{"compound": "bismuth indium gallium oxide (Bi7In8GaO24)", "space_group": "P1", "method": "r²SCANh", "ΔE_f [eV/atom]": -1.53}
{"compound": "niobium boride (Nb2B)", "space_group": "I4/mcm", "method": "DFT (r2SCAN)", "magnetic moment [μB/atom]": 0.00}
{"compound": "B2 CoGa", "space_group": "Pm-3m", "method": "DFT (PBEsol)", "cell volume per atom [Å³ per atom]": 11.4, "measured": "volume = 11.92 Å³/atom (diffraction)"}
{"compound": "potassium iron fluoride (K2FeF5)", "space_group": "Pnma", "method": "r²SCAN+U", "ΔE_f [eV/atom]": -2.92}
{"compound": "Ag16Sn7ReTe8S16", "space_group": "Fmm2", "system": "(011) surface", "method": "r²SCAN+rVV10", "γ_surf [J m⁻²]": 0.45}
{"compound": "tetragonal rutile SnO2", "method": "hybrid DFT (HSE06)", "calculated smallest direct band-gap energy E_g,dir [eV]": 2.56, "measured": "band gap = 3.6 eV (tetragonal)"}
{"compound": "Ac-Au-Cd compound AcAu2Cd4", "space_group": "I4/mmm", "system": "(310) facet", "method": "DFT (r2SCAN)", "work function φ [eV]": 3.63}
{"compound": "magnesium mercury zinc selenide (Mg2HgZnSe4)", "space_group": "I-42m", "method": "derived from a search for surface states (r²SCAN+rVV10)", "remark": "may differ on a face or cut of like energy", "surface-to-bulk band gap ratio (semilocal DFT) [%]": 96}
{"compound": "ullmannite-type IrSbSe", "space_group": "P213", "method": "r²SCAN+rVV10", "crystallographic density D_x [g/cc]": 10.92, "formation energy ΔE_cp relative to the most competing phases [meV/atom]": -129, "cohesive energy (E_coh) [eV/atom]": 4.92, "measured": "density = 11.04 g/cm³ (pyrite type, 298 K, ordered, X-ray density)"}
{"compound": "BiZn4Cr3(P2O7)4", "space_group": "P1", "method": "r²SCAN+U", "cell volume per atom [Å³ per atom]": 11.5}
{"compound": "Ta-Cr compound Ta2Cr", "space_group": "I4/mmm", "method": "r²SCAN+rVV10", "magnetic moment [μB/atom]": 0.14}
{"compound": "KZnP", "space_group": "P63/mmc", "system": "(11-24) surface", "method": "DFT (r2SCAN)", "γ_surf [J m⁻²]": 0.52}
{"compound": "DyTl", "space_group": "Pm-3m", "system": "(211) surface", "method": "DFT (r2SCAN)", "γ_surf [J m⁻²]": 0.94}
{"compound": "Mn-Ni-Ga compound MnNi4Ga3", "space_group": "R-3m", "system": "(0001) facet", "method": "DFT (r2SCAN)", "γ_surf [J m⁻²]": 1.53}
{"compound": "PrAlTeO6", "space_group": "P-31c", "method": "DFT (r2SCAN)", "remark": "4f moments left out", "magnetic moment [μB/atom]": 0.00}
{"compound": "perovskite CaIrO3", "method": "DFT (r2SCAN)", "crystallographic density D_x [g/cc]": 8.16, "formation energy ΔE_cp relative to the most competing phases [meV/atom]": 39, "cohesive energy (E_coh) [eV/atom]": 5.39, "total density of states (TDOS) at E_F [per eV per atom]": 0.32}
{"compound": "Sb16Se21S3", "space_group": "P-1", "system": "interstitial phosphorus (P_i)", "method": "the study of a defect (r²SCAN+rVV10, against HSE06's band edges)", "formation energy of the defect with the Fermi level at mid-gap, under growth conditions that favour it [eV]": 1.27, "midgap interstitial formation energy E_form relative to the elemental phase [eV]": 1.27}
{"compound": "hafnium vanadium oxide (HfVO4)", "space_group": "P2/c", "method": "r²SCANh", "remark": "the magnetic order is undecided", "maximum local magnetic moment [Bohr magnetons]": 0.77, "μ_0M_s [T]": 0.00, "magnetic energy difference ΔE = E_other − E_FM (lowest-energy other order) [meV per magnetic atom]": -1}
{"compound": "L10 CuAu (101)", "method": "the study of adsorption in HSE06 (starting from r²SCAN's structures)", "HSE06 adsorption energy of H [eV]": -0.01, "HSE06 adsorption energy of S [eV]": -0.56, "difference in adsorption energies (H minus S) at the HSE06 level [eV]": 0.55}
{"compound": "Ba-Ni-Al compound BaNi2Al9", "space_group": "P6/mmm", "system": "(0001) facet, no spin", "method": "DFT (r2SCAN)", "γ_surf [J m⁻²]": 1.07}
{"compound": "Hf-Mn compound HfMn2", "space_group": "P6_3/mmc", "method": "DFT (r2SCAN)", "bulk modulus B_0 [GPa]": 93}
{"compound": "Ca3Al2Ge3O12", "space_group": "Ia-3d", "method": "DFT (r2SCAN)", "calculated band gap [eV]": 4.51, "measured": "optical gap = 6.0 eV (garnet, approximate, absorption edge near 210 nm, diffuse reflectance)"}
{"compound": "molybdenum boride (Mo5B3)", "space_group": "I4/mcm", "system": "(102) facet", "method": "the study of adsorption in HSE06+D4 (starting from r²SCAN's structures)", "energy change on hydrogen adsorption using the HSE06 hybrid functional with Grimme's D4 dispersion [eV]": -1.24}
{"compound": "Dy2Ni2Cu", "space_group": "Immm", "method": "DFT (r2SCAN)", "remark": "4f levels left out", "calculated band gap [eV]": 0.00}
{"compound": "Zr3Cd", "space_group": "Pm-3m", "system": "no spin", "method": "r²SCAN+rVV10", "cell volume per atom [Å³ per atom]": 21.8}
{"compound": "niobium cobalt boride (NbCo2B4)", "space_group": "Immm", "method": "DFT (r2SCAN)", "elongation of the Wulff shape": 1.06, "degree of flatness of the equilibrium particle shape": 1.01, "largest {hkl} Wulff area fraction [%]": 58, "⟨γ⟩_Wulff [J m⁻²]": 2.69, "formation energy at a particle size of 5 nm [eV/atom]": -0.298, "sphericity of the Wulff shape": 0.92}
{"compound": "Ti3SiO (130)", "space_group": "Cmcm", "method": "r²SCAN+rVV10", "work function φ [eV]": 3.96}
{"compound": "zirconium tantalum silicide (ZrTaSi)", "space_group": "I4/mmm", "system": "(001) facet, slab: large", "method": "DFT (r2SCAN)", "E_ad of H using r²SCAN [eV]": -0.50, "energy of adsorption of OH (r²SCAN meta-GGA) [eV]": -1.714, "atomic hydrogen adsorption energy minus OH adsorption energy from the r²SCAN meta-GGA [eV]": 1.21}
{"compound": "Fe-Co compound FeCo6", "space_group": "R-3m", "method": "DFT (r2SCAN)", "crystallographic density D_x [g/cc]": 8.76, "formation energy ΔE_cp relative to the most competing phases [meV/atom]": 10, "cohesive energy (E_coh) [eV/atom]": 4.77, "total density of states (TDOS) at E_F [per eV per atom]": 0.90}
{"compound": "bismuth zirconium oxide (BiZr2O2)", "space_group": "I4/mmm", "method": "DFT (r2SCAN)", "cell volume per atom [Å³ per atom]": 16.3}
{"compound": "dysprosium osmium boride (DyOsB2)", "space_group": "Pnma", "method": "DFT (r2SCAN)", "bulk modulus B_0 [GPa]": 219}
{"compound": "NiFe2Se4", "space_group": "C2/m", "method": "DFT (r2SCAN)", "bulk modulus B_0 [GPa]": 51}